{"formula": "orthorhombic silicon(IV) sulfide", "experiment": "volume = 24.65 Å³/atom (diffraction)", "xc": "MACE-MPA-0 (a learned potential that was trained on PBE), at its own relaxed structure and not DFT's", "average volume per atom [Å³ per atom]": 29.4}
{"formula": "hcp elemental magnesium", "experiment": "shear modulus = 17 GPa (298 K, annealed), Young's modulus = 44 GPa (hcp), Poisson's ratio = 0.291 (A3, 298 K), C11 = 59 GPa (hcp, 298 K), C12 = 26.2 GPa (hcp, single crystal, 298 K), C13 = 20.8 GPa (hcp, single crystal, 298 K)", "xc": "SCAN", "isotropic modulus of rigidity [GPa]": 21.9, "tensile modulus (isotropic) [GPa]": 55.5, "orientation-averaged Poisson's ratio": 0.265, "elastic modulus C11 [GPa]": 72.9, "elastic modulus C12 [GPa]": 29.0, "elastic modulus C13 [GPa]": 22.0}
{"formula": "FeB-type titanium monoboride", "xc": "r2SCAN+rVV10", "magnetization M [μB/atom]": 0.00}
{"formula": "alpha-ZrSi", "sg": "Pnma", "experiment": "volume = 17.41 Å³/atom (diffraction)", "xc": "RPBE", "average volume per atom [Å³ per atom]": 18.1}
{"formula": "rock-salt neodymium(III) nitride", "experiment": "formation enthalpy = -327 kJ/mol (rock salt)", "xc": "GGA-PBEsol", "formation energy per atom [eV/atom]": -1.44}
{"formula": "ZnSb₂O₆ (zinc antimonate)", "sg": "P4₂/mnm", "case": "at the r²SCAN equilibrium geometry", "experiment": "optical gap = 3.38 eV (the weak onset of a forbidden direct transition, at an unstated temperature, from a Tauc plot, on a single crystal)", "xc": "G₀W₀@r2SCAN, plus r2SCAN's shift by spin-orbit coupling", "computed smallest direct gap [eV]": 3.25}
{"formula": "red bronze KMo3O9", "sg": "C2/m", "xc": "vdW-DF-cx", "magnetization M [μB/atom]": 0.00}
{"formula": "CaF2", "sg": "Fm-3m", "experiment": "C44 = 33.9 GPa (fluorite, single crystal, 298 K), C66 = 33.8 GPa (fluorite, single crystal)", "xc": "SCAN", "elastic modulus C33 [GPa]": 176, "elastic modulus C44 [GPa]": 35.8, "elastic modulus C66 [GPa]": 35.8}
{"formula": "BaTe₄O₉", "sg": "C2/c", "xc": "HSE06+D3", "remark": "of the electrons alone, at long wavelengths", "RI": 2.00, "double refraction": 0.160}
{"formula": "cadmium silicon diphosphide chalcopyrite", "experiment": "a = 5.68, c = 10.44 Å", "xc": "GGA-PBE", "unit cell dimension a [angstrom]": 5.725, "c-axis lattice parameter [angstrom]": 10.578}
{"formula": "full-Heusler Ru₂VGe", "xc": "GGA-PBE", "formation energy per atom [eV/atom]": -0.34}
{"formula": "La₃CuO₂S₃", "sg": "Pnma", "xc": "LDA", "computed smallest direct gap [eV]": 0.82}
{"formula": "LaRh", "sg": "Cmcm", "xc": "rev-vdW-DF2", "unit cell dimension a [angstrom]": 3.957, "b-axis lattice constant [angstrom]": 11.238, "c-axis lattice parameter [angstrom]": 4.188}
{"formula": "zinc-blende copper monochloride", "sg": "F-43m", "experiment": "shear modulus = 8.78 GPa (zincblende, Hill average from single-crystal stiffnesses, ultrasonic pulse), Young's modulus = 24.8 GPa, Poisson's ratio = 0.396 (zincblende, Hill average from single-crystal stiffnesses, ultrasonic pulse), C11 = 45.4 GPa (cubic, single crystal, 298 K), C12 = 36.3 GPa (single crystal, 300 K)", "xc": "r²SCAN", "isotropic modulus of rigidity [GPa]": 8.79, "tensile modulus (isotropic) [GPa]": 25.1, "orientation-averaged Poisson's ratio": 0.427, "elastic modulus C11 [GPa]": 65.0, "elastic modulus C12 [GPa]": 53.9, "elastic modulus C13 [GPa]": 53.9}
{"formula": "Bi2ZnB2O7", "sg": "Pba2", "xc": "revPBE+D3", "compression modulus [GPa]": 102}
{"formula": "MnP-type PtGe", "sg": "Pnma", "experiment": "formation enthalpy = -90.79 kJ/mol, or -0.4705 eV/atom (direct synthesis calorimetry)", "xc": "r²SCAN", "formation energy per atom [eV/atom]": -0.47}
{"formula": "BaSO₄ (barium sulphate)", "sg": "Pnma", "xc": "PBE0", "computed Eg [eV]": 8.83}
{"formula": "O'3-NaNiO2", "sg": "C2/m", "experiment": "bulk modulus = 119.6 GPa (monoclinic Jahn-Teller distorted layered, 290 K, high-pressure neutron powder diffraction)", "xc": "revPBE", "compression modulus [GPa]": 95}
{"formula": "ScCl3", "sg": "R-3", "xc": "r²SCAN", "computed smallest direct gap [eV]": 4.34}
{"formula": "SrAl2O4", "sg": "P21", "case": "on the r2SCAN structure", "experiment": "optical gap = 6.5 eV (onset of fundamental absorption in VUV spectra)", "xc": "G0W0 and the Bethe-Salpeter equation, for the lowest exciton, which may be dark or indirect", "computed optical gap [eV]": 6.57}
{"formula": "TiAu₂", "sg": "I4/mmm", "xc": "r2SCAN+rVV10, corrected for spin-orbit coupling", "formation energy per atom [eV/atom]": -0.52}
{"formula": "tetragonal bismuth(III) oxybromide", "sg": "P4/nmm", "xc": "HSE06+D3", "remark": "the highest of several in any direction", "zone-centre longitudinal optic mode frequency [1/cm]": 549}
{"formula": "Nb₃Au", "sg": "Pm-3n", "experiment": "a = 5.198 Å (diffraction)", "xc": "RPBE", "unit cell dimension a [angstrom]": 5.266}
{"formula": "Sr2YTaO6", "sg": "P21/c", "experiment": "Sr(Y0.5Ta0.5)O3 (alloy, perovskite): static permittivity = 28 (ceramic, microwave frequency)", "xc": "HSE06+D3", "static εr": 23.8}
{"formula": "omeiite (OsAs2)", "sg": "Pnnm", "case": "on the r2SCAN structure", "xc": "G₀W₀@PBE", "computed smallest direct gap [eV]": 1.18}
{"formula": "FeAl (iron monoaluminide)", "sg": "Pm-3m", "xc": "r2SCANh", "remark": "in its own antiferromagnetic order", "magnetization M [μB/atom]": 0.00}
{"formula": "rock-salt NaCl", "sg": "Fm-3m", "experiment": "C44 = 13.31 GPa (4.2 K), C66 = 12.8 GPa (single crystal)", "xc": "PBE+D3", "elastic modulus C33 [GPa]": 61.6, "elastic modulus C44 [GPa]": 12.5, "elastic modulus C66 [GPa]": 12.5}
{"formula": "m-gallium monotelluride", "experiment": "band gap = 1.66 eV (monoclinic layered, photoluminescence)", "xc": "GGA-PBEsol", "computed Eg [eV]": 0.88}
{"formula": "epsilon-Cu₃Sn", "sg": "Cmcm", "experiment": "a = 5.519, b = 47.768, c = 4.332 Å (293 K, diffraction, on the paper's own axes)", "xc": "r2SCAN+D4", "unit cell dimension a [angstrom]": 5.455, "b-axis lattice constant [angstrom]": 47.584, "c-axis lattice parameter [angstrom]": 4.262}
{"formula": "KAg₂PS₄", "sg": "I-42m", "case": "at the r²SCAN equilibrium geometry", "experiment": "optical gap = 2.92 eV (at an unstated temperature, from a Tauc plot)", "xc": "HSE", "computed Eg [eV]": 2.29}
{"formula": "Ba₂V₂Te₂O₁₁", "sg": "P2₁/m", "xc": "HSE", "computed Eg [eV]": 4.67}
{"formula": "Re₂P", "sg": "Pnma", "experiment": "volume = 13.62 Å³/atom (diffraction)", "xc": "GGA-PBE", "average volume per atom [Å³ per atom]": 13.9}